Calculated properties

According to DFT-PBEsol, orthorhombic ordered Hf0.5Zr0.5Ge (space group Cmmm, orthorhombic) (at p = 5 GPa) has a calculated band gap of 0.0 eV.

According to DFT-PBE, rhombohedral AlO3Y (space group R-3c, rhombohedral) has a calculated band gap of 5.1 eV.

According to PBE0@PBE, BaSrHf2O6 (space group I4/mmm) has a calculated band gap of 6.0 eV.

According to DFT (LDA), monoclinic ordered Ga0.5Al0.5 (space group Cm, monoclinic) has a calculated band gap of 0.0 eV.

At the DFT-PBEsol level, Cs4V2S5 (space group Cm) (-1.6% biaxial strain in the (010) plane) shows a calculated band gap of 0.0 eV.

At the mBJ level, orthorhombic CuK2Sb (space group Cmcm, orthorhombic) shows a calculated band gap of 1.8 eV.

At the DFT-PBE level, orthorhombic AsClCuGa (space group I2_12_12_1, orthorhombic) (-1.6% isotropic strain within the (100) plane) shows a calculated band gap of 0.3 eV.

According to DFT (LDA), rhombohedral AsBrHg2 (space group R3m, rhombohedral) has a calculated band gap of 0.0 eV.

According to DFT-PBE, hexagonal In2MgO6Si (space group P-6m2, hexagonal) (with the lattice vectors of MgIn2GeO6) has a calculated band gap of 0.2 eV.

At the DFT (r2SCAN) level, rhombohedral ordered Sc0.75Ga0.25N (space group R-3m, rhombohedral) shows a calculated band gap of 0.7 eV.

At the r²SCAN0 level, orthorhombic KO6ScSn2 (space group Amm2, orthorhombic) shows a calculated band gap of 4.1 eV.

At the AM05 level, trigonal ordered Mg0.25Cd0.75O (space group P3m1, trigonal) (ε_[0001] = -1%, uniaxial) shows a calculated band gap of 0.1 eV.

Experimentally, InSe (R3m) has a band gap of 1.25 eV (γ, single crystal, 298 K, PL peak energy, exfoliated multilayer flake about 20 nm thick, photoluminescence). At the B3LYP level, rhombohedral InSe (space group R3m, rhombohedral) shows a calculated band gap of 1.3 eV.

At the GLLB-SC level, tetragonal ordered Ge0.5Si2.5N4 (space group I-4, tetragonal) (+3% isotropic strain within the (001) plane) shows a calculated band gap of 5.5 eV.

At the DFT-PBEsol level, tetragonal ordered Sr0.5Ca0.5Zr0.5Ti0.5O3 (space group P4/n, tetragonal) (ε_[110] = +1.2%, uniaxial) shows a calculated band gap of 2.6 eV.

According to PBE0, rhombohedral C2FeO6Zn (space group R-3, rhombohedral) has a calculated band gap of 0.0 eV.

At the PBE0@PBE level, monoclinic As3Ga6P2Sb (space group Cm, monoclinic) (+4.5% shear deformation between [100] and [010]) (remark: doubtful: a single step from semilocal orbitals may not be sound here) shows a calculated band gap of 1.3 eV.

According to DFT (LDA), stannite Cu2GeTe4Zn (+0.8% isotropic strain within the (001) plane) has a calculated band gap of 0.0 eV.

At the rSCAN level, CaCdZnSb2 (space group P3m1) (+1% biaxial strain in the (0001) plane) (remark: doubtful: the gap is so narrow that the bands may be crossed or inverted) shows a calculated band gap of 0.1 eV.

In the lab, unstrained AlN (zinc blende, F-43m) shows a band gap of 5.34 eV (indirect). At the vdW-DF-C09 level, zinc-blende AlN (+2% isotropic strain within the (111) plane) shows a calculated band gap of 3.1 eV.

According to DFT (r2SCAN), monoclinic As2GaIn2Sb (space group Cm, monoclinic) has a calculated band gap of 0.0 eV.

According to PBE+D3(BJ), TaPBr (space group P-6m2) has a calculated band gap of 0.0 eV.

According to HSE06@PBE, a two-dimensional structure of MoSSe (in-plane strain: +0.5%, biaxial) has a calculated band gap of 2.0 eV.

According to hybrid DFT (HSE06), hexagonal Na2Pt (space group P6_3/mmc, hexagonal) (+1.5% isotropic strain within the (10-10) plane) (remark: doubtful: the step to a band edge, which was taken from another method's bands, may not hold here) has a calculated band gap of 0.0 eV.

In the lab, unstrained CSi (phase not stated) shows a band gap of 3.26 eV. At the HSE06@PBE level, 19H-CSi (-1.2% isotropic strain within the (0001) plane) shows a calculated band gap of 2.9 eV.

At the LDA+U level, trigonal ordered ZnS0.5Se0.5 (space group P3m1, trigonal) shows a calculated band gap of 1.6 eV.

According to LAK, tetragonal ordered Hf0.5Ti0.5N (space group P4/mmm, tetragonal) (+1.2% shear deformation between [100] and [001]) has a calculated band gap of 0.0 eV.

According to HSE06@PBE, rhombohedral AlInO3 (space group R3c, rhombohedral) (+0.5% isotropic strain within the (10-10) plane) has a calculated band gap of 3.8 eV.

According to mBJ, orthorhombic ordered Ge0.5Si0.5O2 (space group Cmmm, orthorhombic) has a calculated band gap of 4.3 eV.

At the DFT (LDA) level, orthorhombic FeNi (space group Pmmn, orthorhombic) (+1% isotropic strain within the (001) plane) shows a calculated band gap of 0.0 eV.

Measurements on In0.5Ga1.5O3 (alloy, monoclinic beta-Ga2O3 type (dominant), C2/m) find a band gap of 4.55 eV (film). According to HSE06@PBE, monoclinic ordered In0.5Ga1.5O3 (space group Cm, monoclinic) (+1.5% isotropic strain within the (001) plane) has a calculated band gap of 3.1 eV.

In experiments on BaSi2 (orthorhombic BaSi2 type, Pnma), the band gap is 1.3 eV (300 K, indirect). At the DFT-PBEsol level, cubic BaSi2 shows a calculated band gap of 0.0 eV.